DFT (r2SCAN) run on Mg5Rh2Ag (Pbam) finished: V/N = 16.8 Å^3/atom
r²SCAN+U run on monoclinic WNbO5 (C2/c) finished: V/N = 12.2 Å^3/atom
DFT (r2SCAN) run on Sr2CaPd (Cmcm) finished: V/N = 37.0 Å^3/atom
DFT (r2SCAN) run on half-Heusler NiHoSb finished: V/N = 20.7 Å^3/atom; vs observed: volume 20.74 Å³/atom (diffraction)
DFT (r2SCAN) run on rhombohedral CsIF6 (R-3) finished: V/N = 18.9 Å^3/atom
DFT (r2SCAN) run on tetragonal Au2Ta (I4/mmm) finished: V/N = 17.4 Å^3/atom
DFT (r2SCAN) run on tetragonal Pd7GeSb2 (I4/mmm) finished: V/N = 17.4 Å^3/atom
r²SCAN+rVV10 run on triclinic C15H30O4 (P1) finished: V/N = 7.2 Å^3/atom
r²SCAN+U+rVV10 run on tetragonal MnK3Cl7 (P4/mbm) finished: V/N = 26.5 Å^3/atom
DFT (r2SCAN) run on Hf2GaAs3 (P-4m2) finished: V/N = 18.5 Å^3/atom
r²SCAN+rVV10 run on cubic TlKFr2Cl6 (Fm-3m) finished: V/N = 33.5 Å^3/atom
r²SCAN+U run on CaMn16O32 (Pm) finished: V/N = 11.1 Å^3/atom
r²SCAN+U run on AgBiCuF6 (C2/c) finished: V/N = 15.3 Å^3/atom
r²SCAN+rVV10 run on cubic LuNaRb2I6 (Fm-3m) finished: V/N = 42.8 Å^3/atom
DFT (r2SCAN) run on orthorhombic PtRhRu2 (Pmma) finished: V/N = 14.0 Å^3/atom
r²SCAN+rVV10 run on rhombohedral Ag3K2FrAs2 (R-3m) finished: V/N = 28.6 Å^3/atom
DFT (r2SCAN) run on orthorhombic TlAu3Cs4 (Pmm2) finished: V/N = 43.4 Å^3/atom
DFT (r2SCAN) run on La2RhCu (P21/m) finished: V/N = 24.4 Å^3/atom
r²SCAN+U+rVV10 run on monoclinic CuKRbBr4 (P21/m) finished: V/N = 31.7 Å^3/atom
r²SCAN+rVV10 run on monoclinic Nb2TaSe6 (C2/m) finished: V/N = 22.2 Å^3/atom
DFT (r2SCAN) run on rhombohedral BiPt8La3 (R3m) finished: V/N = 20.0 Å^3/atom
DFT (r2SCAN) run on hexagonal HfAsH (P-6m2) finished: V/N = 13.5 Å^3/atom
DFT (r2SCAN) run on cubic GaNi7 (Fm-3m) finished: V/N = 10.8 Å^3/atom
r²SCAN+rVV10 run on orthorhombic PdBaSe2 (Cmcm) finished: V/N = 28.1 Å^3/atom